When LiNCO in R3m, no. 160 is calculated with DFT (PBEsol) (remark: without LO-TO splitting), the ω_max(Γ) is 2288 cm⁻¹.

We ran revTPSS on PtAl5 in P4/mmm and found that its calculated bandgap is 0.00 eV.

We ran PET-OMAD-S (machine-learned potential) on wurtzite carborundum and found that its compression modulus is 213 GPa. Experiment gives SiC (β (cubic), F-43m) a bulk modulus of 224 GPa.

We ran DFT (PBEsol) on LiNiH2 in P4/mmm, no. 123 and found that its V/N is 6.2 A^3/atom.

We ran MS2 on fluorite CdF2 in Fm-3m (+0.8% biaxial strain in the (001) plane) and found that its V/N is 13.3 A^3/atom. Measurements on unstrained CdF2 (Fm-3m) find a volume of 13.03 Å³/atom (diffraction).

When TaIrCo2 in P4/mmm, no. 123 is calculated with DFT (PBEsol) (remark: without LO-TO splitting), the ω_max(Γ) is 244 cm⁻¹.

We ran DFT (PBEsol) on ScYAl2N4 in P4mm, no. 99 and found that its frequency of the lowest Γ-point optical mode (negative values denote imaginary frequencies) is -196.1 cm⁻¹.

When rock-salt BaS in Fm-3m (-0.75% biaxial strain in the (111) plane) is calculated with GLLB-SC, the electron effective mass is 0.46 mₑ.

When C15 Au2Bi is calculated with DFT (PBEsol), the V/N is 20.9 A^3/atom. Measurements on it find a volume of 20.87 Å³/atom (diffraction).

When Rb3KI4 in Pm-3m is calculated with DFT (PBE), the compression modulus is 10 GPa.

When rock-salt magnesium monosulfide (strained +1.5% in shear between [110] and [001]) is calculated with MACE-MPA-0 (machine-learned potential), the strain energy per atom is 0.676 meV/atom and the τ is 0.815 GPa.

When BaCd in Pm-3m, no. 221 is calculated with r2SCAN meta-GGA, the V/N is 38.1 A^3/atom.

We ran r2SCAN meta-GGA on Ti3NbN4 in Pm-3m and found that its isotropic Poisson ratio (VRH) is 0.224, its isotropic aggregate VP is 9.692 km s⁻¹, its transverse sound velocity vt of the polycrystalline aggregate is 5.784 km s⁻¹ and its ΘD (elastic) is 889.6 K.

When rock-salt NaCl in Fm-3m, no. 225 (at 4 GPa) is calculated with GW (G₀W₀@PBE), the calculated bandgap is 8.56 eV. When NaCl (NaCl type, Fm-3m) at ambient pressure is measured, the band gap is 8.5 eV.

We ran SevenNet-0 (machine-learned potential) on B2 ruthenium monoaluminide in Pm-3m, no. 221 ((001) biaxial strain, ε = +0.8%) and found that its frequency of the lowest Γ-point optical mode (negative values denote imaginary frequencies) is 178.9 cm⁻¹.

We ran optB88-vdW on zinc(II) fluoride (ZnF2) in P42/mnm, no. 136 (same cell size and shape as MgF2) and found that its calculated minimum direct band gap is 3.546 eV. Experimentally, unstrained ZnF2 (P42/mnm) has a band gap of 7.0 eV.